DFT results

Formula & Symmetry & Case & Method & Remark & ω$_{max}$(Γ) [1/cm] & experiment \\
\hline
LuAl$_2$N$_3$ & Imm2 & - & PBEsol & without LO-TO splitting & 680 & - \\
Ca$_2$Mn$_4$PbGe$_3$ & Amm2 & - & PBEsol & without LO-TO splitting & 294 & - \\
CaNi3Al2 & P6/mmm & at 4 GPa & HSE06 & without LO-TO splitting & 402 & - \\
CsBrF$_6$ & R$\bar{3}$m & (11$\bar{2}$0)-plane biaxial strain: +2.25% & PBEsol & without LO-TO splitting & 553 & unstrained CsBrF6 (R-3): highest zone-centre phonon = 562 cm⁻¹ (powder, Raman) \\
Ta$_2$VMo & Fm$\bar{3}$m & - & r²SCAN & without LO-TO splitting & 243 & - \\
Pb$_3$Sc$_4$O$_9$ & R$\bar{3}$ & in the unit cell of Ba$_3$Sc$_4$O$_9$ & r²SCAN & without LO-TO splitting & 699 & - \\
HfTi$_2$S$_6$ & P$\bar{3}$1m & (0001)-plane biaxial strain: -1% & r2SCAN+D3(BJ) & without LO-TO splitting & 366 & - \\
ordered In$_{0.4}$Ga$_{0.6}$P$_{0.8}$Sb$_{0.2}$ & R3m & (0001)-plane biaxial strain: +0.8% & SOGGA & without LO-TO splitting & 361 & - \\
ordered Mg$_{0.5}$Hg$_{0.5}$S & I$\bar{4}$2d & - & PBEsol & without LO-TO splitting & 352 & - \\
Ta$_2$InC & P6$_3$/mmc & - & PBEsol & without LO-TO splitting & 680 & - \\
ordered Ti$_4$FeZn$_{0.5}$Cd$_{0.5}$ & I4/mmm & +0.75% [001] uniaxial strain & PBEsol & without LO-TO splitting & 339 & - \\
ZrMoW$_2$N$_2$ & Amm2 & - & PBEsol & without LO-TO splitting & 734 & - \\